Pd₂CaGeSi (space group I4mm) was studied in HISS, where its electronic density of states near the Fermi level (within about 0.4 eV) equals 0.395 states/eV per atom.
SrSb₂ (space group P2₁/m) was studied in DFT (LDA), where its electronic density of states near the Fermi level (within about 0.4 eV) equals 0.291 states/eV per atom.
NbHfSe₂Te₂ (space group P3m1) was studied in rMGGAC, where its electronic density of states near the Fermi level (within about 0.4 eV) equals 0.415 states/eV per atom.
Ti2AgAu (space group P2/m) (4 + 4 superlattice) was studied in DFT (PBEsol), where its electronic density of states near the Fermi level (within about 0.4 eV) equals 1.143 states/eV per atom, its spin polarization near the Fermi level equals 3.81 % and its highest spin magnetic moment among all atomic sites equals 0.440 Bohr magnetons.
Within rev-vdW-DF2, SnAu₃ (space group Imm2) is found to have an electronic density of states near the Fermi level (within about 0.4 eV) of 0.350 states/eV per atom.
Within DFT (r2SCAN), In2Ga2N3As (space group P3m1) is found to have an electronic density of states near the Fermi level (within about 0.4 eV) of 0.069 states/eV per atom.
Within HSE12+SOC, Pd₂NbTa (space group Pmma) (1 + 1 superlattice) is found to have an electronic density of states near the Fermi level (within about 0.4 eV) of 0.426 states/eV per atom.
AgTi₃ (space group Pm3̄n) was studied in rSCAN, where its electronic density of states near the Fermi level (within about 0.4 eV) equals 1.182 states/eV per atom.
Nb2SiB (space group P63/mmc) was studied in DFT (r2SCAN), where its electronic density of states near the Fermi level (within about 0.4 eV) equals 0.404 states/eV per atom.
Pb₄Rh₃Co₃Ba₂ (space group P6/mmm) (2 + 2 superlattice) was studied in DFT (LDA), where its electronic density of states near the Fermi level (within about 0.4 eV) equals 0.999 states/eV per atom, its spin polarization near the Fermi level equals -30.14 % and its highest spin magnetic moment among all atomic sites equals 0.412 Bohr magnetons.
Pt₆FeCr (space group P4/mmm) (1 + 1 superlattice) was studied in rSCAN, where its electronic density of states near the Fermi level (within about 0.4 eV) equals 0.833 states/eV per atom, its spin polarization near the Fermi level equals 37.45 % and its highest spin magnetic moment among all atomic sites equals 3.663 Bohr magnetons.
Within DFT (LDA), Ni4CuAu (space group P-3m1) (1 + 1 superlattice) is found to have an electronic density of states near the Fermi level (within about 0.4 eV) of 1.415 states/eV per atom, a spin polarization near the Fermi level of -48.19 % and a highest spin magnetic moment among all atomic sites of 0.525 Bohr magnetons.
ZrSnS2TeSe (space group Pm) (1 + 1 superlattice) was studied in r²SCAN+rVV10, where its electronic density of states near the Fermi level (within about 0.4 eV) equals 0.177 states/eV per atom.
Cu₅RhMoTa (space group Amm2) (1 + 1 superlattice) was studied in r²SCAN+SOC, where its electronic density of states near the Fermi level (within about 0.4 eV) equals 0.720 states/eV per atom.
Within DFT (PBEsol), VTiB₂ (space group C2/m) (4 + 4 superlattice) is found to have an electronic density of states near the Fermi level (within about 0.4 eV) of 0.454 states/eV per atom.
Within hybrid DFT (HSE06), V₄C₂SnGe (space group P6̄m2) (1 + 1 superlattice) is found to have an electronic density of states near the Fermi level (within about 0.4 eV) of 0.494 states/eV per atom.
Al₄RhPd (space group P4/nmm) (2 + 2 superlattice) was studied in DFT (r2SCAN), where its electronic density of states near the Fermi level (within about 0.4 eV) equals 0.399 states/eV per atom.
Within DFT (LDA), Mo₆Nb₄TiTa (space group Cmmm) (1 + 1 superlattice) is found to have an electronic density of states near the Fermi level (within about 0.4 eV) of 0.891 states/eV per atom.
Within DFT (PBEsol), ZrPtSi2 (space group Cmcm) is found to have an electronic density of states near the Fermi level (within about 0.4 eV) of 0.249 states/eV per atom.
Within DFT (LDA), Al₄CoFe₂ (space group I4/mmm) (remark: doubtful: the average over energy may be far from the value at the Fermi level itself, and can even change the other way) is found to have an electronic density of states near the Fermi level (within about 0.4 eV) of 0.751 states/eV per atom.
A15 Mo3Si (space group Pm-3n) was studied in hybrid DFT (HSE06), where its electronic density of states near the Fermi level (within about 0.4 eV) equals 0.388 states/eV per atom.
AuAgPdSe (space group C2/m) (2 + 2 superlattice) was studied in TPSS, where its electronic density of states near the Fermi level (within about 0.4 eV) equals 0.292 states/eV per atom.
Within DFT (LDA), NiAuAg2 (space group R3m) is found to have an electronic density of states near the Fermi level (within about 0.4 eV) of 0.824 states/eV per atom, a spin polarization near the Fermi level of -16.50 % and a highest spin magnetic moment among all atomic sites of 0.183 Bohr magnetons.
Within DFT (LDA), Heusler NbCo2Al (space group Fm-3m) is found to have an electronic density of states near the Fermi level (within about 0.4 eV) of 0.778 states/eV per atom, a spin polarization near the Fermi level of -0.73 % and a highest spin magnetic moment among all atomic sites of 0.800 Bohr magnetons. As measured, it has an ordered moment of 0.67 μB (for Co).